Computed values

CuF₆Y (R-3), Oᵢ×, cell size N_atoms = 32 by HSE → theoretical maximum bandgap in the neighbourhood of the Fermi energy 3.620 eV, theoretical energy gap between occupied and unoccupied states 2.611 eV, total spin magnetic moment of the cell 8 μB, maximum local spin moment 1.343 μB
ferroelectric LiNbO₃ (R3c), Y_Nb, site fraction 1/8 by HSE → theoretical maximum bandgap in the neighbourhood of the Fermi energy 2.309 eV, theoretical energy gap between occupied and unoccupied states 2.047 eV, total spin magnetic moment of the cell 2 μB, maximum local spin moment 0.786 μB [measured: undoped LiNbO3 (R3c): band gap = 4.0 eV (approximate)]
Cl₆Hg₃Se₂Zr (P2₁/c), Ga_Hg (site 1 of 2), doped with 8.33% gallium by HSE06+D3(BJ) → theoretical maximum bandgap in the neighbourhood of the Fermi energy 2.248 eV, theoretical energy gap between occupied and unoccupied states 0.808 eV, total spin magnetic moment of the cell 1 μB, maximum local spin moment 0.273 μB
Br₆PbRb₄ (R-3c) by GGA-PBEsol → theoretical maximum bandgap in the neighbourhood of the Fermi energy 3.843 eV, theoretical energy gap between occupied and unoccupied states 3.843 eV
palmierite-type Ba₃O₈V₂ by optPBE-vdW → theoretical maximum bandgap in the neighbourhood of the Fermi energy 3.805 eV, theoretical energy gap between occupied and unoccupied states 3.805 eV [measured: band gap = 3.8 eV (powder, diffuse reflectance)]
ordered Cd₀.₆Zn₀.₄Se₀.₆Te₀.₄ (P1), In_Zn (next to 3 Se and 1 Te), site fraction 1/6 by HSE (remark: doubtful: a hybrid seldom loses a moment, so this one has probably kept a false state from its start) → theoretical maximum bandgap in the neighbourhood of the Fermi energy 0.820 eV, theoretical energy gap between occupied and unoccupied states 0.000 eV, total spin magnetic moment of the cell 0.000 μB, maximum local spin moment 0.000 μB
antiferroelectric CNNa by GGA-PBEsol → theoretical maximum bandgap in the neighbourhood of the Fermi energy 4.983 eV, theoretical energy gap between occupied and unoccupied states 4.983 eV
Ba₃O₈P₂ (R-3m), Sc_Ba (6-fold site), doped with 8.33% scandium by HSE (remark: doubtful: the cells may differ in a second way, such as a distortion that only some of them made, so their differences needn't come from the stated change) → theoretical maximum bandgap in the neighbourhood of the Fermi energy 4.502 eV, theoretical energy gap between occupied and unoccupied states 2.357 eV, maximum local spin moment 0.748 μB
CaHf₂O₆Pb (Imm2), Ca_Pb×, cell size N_atoms = 40 by HSE → theoretical maximum bandgap in the neighbourhood of the Fermi energy 4.716 eV, theoretical energy gap between occupied and unoccupied states 4.716 eV
Br₆CaPb₂, S_Br (next to 3 Pb) in a sheet, site fraction 1/18 by HSE → theoretical maximum bandgap in the neighbourhood of the Fermi energy 2.677 eV, theoretical energy gap between occupied and unoccupied states 1.130 eV, total spin magnetic moment of the cell 1 μB, maximum local spin moment 0.438 μB
ordered Ga₀.₂₅Al₀.₇₅P₀.₅As₀.₅ (R3m), Cuᵢ×, cell size N_atoms = 32 by AM05 → theoretical maximum bandgap in the neighbourhood of the Fermi energy 0.901 eV, theoretical energy gap between occupied and unoccupied states 0.000 eV
ordered In₀.₄Al₀.₆P₀.₂As₀.₈ (R3m) by HSE → theoretical maximum bandgap in the neighbourhood of the Fermi energy 1.412 eV, theoretical energy gap between occupied and unoccupied states 1.412 eV